Simulation summary

Within PET-OMat-S (machine-learned potential), PdFe$_8$ in I4/mmm, #139 (remark: without LO-TO splitting) is found to have a top zone-centre optical mode of 323 1/cm.
LiPtGa in P63/mmc was studied in r2SCAN (remark: without LO-TO splitting), where its top zone-centre optical mode equals 451 1/cm.
Within PET-OMAD-S (machine-learned potential), LuWO$_4$ in P2/c, #13 (under 5 GPa pressure) (remark: without LO-TO splitting) is found to have a top zone-centre optical mode of 793 1/cm.
Within PBEsol, La$_2$Ag$_2$SiZn in P3m1, #156 (remark: without LO-TO splitting) is found to have a top zone-centre optical mode of 264 1/cm.
Within PET-OMat-S (machine-learned potential), Nb$_6$Cu$_3$Ag in Amm2, #38 (-2.25% (010) biaxial strain, out-of-plane dimension fixed) (remark: without LO-TO splitting) is found to have a top zone-centre optical mode of 256 1/cm.
BeZn$_3$Hg$_2$S$_5$Se in Cm, #8 was studied in PBEsol (remark: without LO-TO splitting), where its top zone-centre optical mode equals 501 1/cm.
HfGe2 in Cmcm was studied in HSE06 (remark: without LO-TO splitting), where its top zone-centre optical mode equals 243 1/cm.
Within r2SCAN+rVV10, HfSeTe in P3m1, #156 (under 1.5 GPa pressure) (remark: without LO-TO splitting) is found to have a top zone-centre optical mode of 209 1/cm.
Hf$_5$GaN$_4$ in I4/m, #87 (under 6 GPa pressure) was studied in r2SCAN (remark: without LO-TO splitting), where its top zone-centre optical mode equals 524 1/cm.
RbAgGaF$_6$ in C2, #5 was studied in HSE06 (remark: without LO-TO splitting), where its top zone-centre optical mode equals 543 1/cm.
Within PBEsol, MgV$_2$O$_6$ in C2/m, #12 (+1.6% (001) biaxial strain, out-of-plane dimension fixed) (remark: doubtful: this method may have relaxed the cell to another structure than the given one; without LO-TO splitting) is found to have a top zone-centre optical mode of 998 1/cm. As measured, unstrained MgV2O6 (monoclinic brannerite-type, C2/m) has a highest zone-centre phonon of 922 cm⁻¹ (powder, 300 K, Raman).
SeTe2 in P1 (-0.5% biaxial strain in the (001) plane) was studied in rVV10 (remark: without LO-TO splitting), where its top zone-centre optical mode equals 156 1/cm.
Within PET-MAD-S 1.6 (machine-learned potential), Ca$_3$CuAg$_2$ in P4/mmm, #123 (remark: without LO-TO splitting) is found to have a top zone-centre optical mode of 189 1/cm.
Hg$_2$Zn$_3$Se$_4$Te in R3m, #160 was studied in r2SCAN (remark: without LO-TO splitting), where its top zone-centre optical mode equals 229 1/cm.
Within PBEsol, LuCuSi in P63mc (+3% biaxial strain in the (0001) plane, other dimensions held) (remark: without LO-TO splitting) is found to have a top zone-centre optical mode of 287 1/cm.
Within SevenNet-l3i5 (machine-learned potential), In$_4$Sb$_3$P in Cm, #8 (under uniaxial strain of +2% in the [001] direction, other dimensions fixed) (remark: without LO-TO splitting) is found to have a top zone-centre optical mode of 279 1/cm.
Within r2SCAN, Na$_3$TeF in Pm-3m, #221 ([111] axis strained uniaxially by +2.4%) (remark: without LO-TO splitting) is found to have a top zone-centre optical mode of 234 1/cm.
Within bond-order (force field), Cd$_2$SeTe in I-42d, #122 (under 0.5 GPa pressure) (remark: without LO-TO splitting) is found to have a top zone-centre optical mode of 225 1/cm.
Within r2SCAN, SrSnO$_3$ in Imma, #74 (remark: without LO-TO splitting) is found to have a top zone-centre optical mode of 764 1/cm.
In$_3$AlSbN$_3$ in Pmm2, #25 was studied in r2SCAN (remark: without LO-TO splitting), where its top zone-centre optical mode equals 566 1/cm.
Within PBEsol, TiIr in Cmmm, #65 (under biaxial strain of -1.5% in the (001) plane) (remark: without LO-TO splitting) is found to have a top zone-centre optical mode of 320 1/cm.
Within r2SCAN, Sr2ZnWO6 in I4/m (remark: without LO-TO splitting) is found to have a top zone-centre optical mode of 846 1/cm. As measured, Sr2ZnWO6 (P21/c) has a highest zone-centre phonon of 855 cm⁻¹ (powder, Raman).
CsKPbF$_6$ in P3m1, #156 (under biaxial strain of -3% in the (0001) plane) was studied in r2SCAN (remark: without LO-TO splitting), where its top zone-centre optical mode equals 514 1/cm.
ilmenite-type MgGeO$_3$ in R-3, #148 (under biaxial strain of -3% in the (10-10) plane) was studied in PBEsol (remark: without LO-TO splitting), where its top zone-centre optical mode equals 734 1/cm. When unstrained MgGeO3 (R-3) is measured, the highest zone-centre phonon is 722 cm⁻¹ (powder, Raman and infrared spectroscopy).